Computed values

| Crystal | Space group | System | Theory | Result | measured |
|---|---|---|---|---|---|
| CdO | Fm-3m | (001) surface, 14.1 Å film | DFT-HSE06 | theoretical smallest direct gap 2.321 eV | bulk CdO (Fm-3m): smallest direct gap 2.28 eV (100 K, thermoreflectance) |
| GaAl3N2As2 | #160 | - | DFT-PBEsol | average DOS within approximately ±0.4 eV of the Fermi level 0.163 states/eV per atom | - |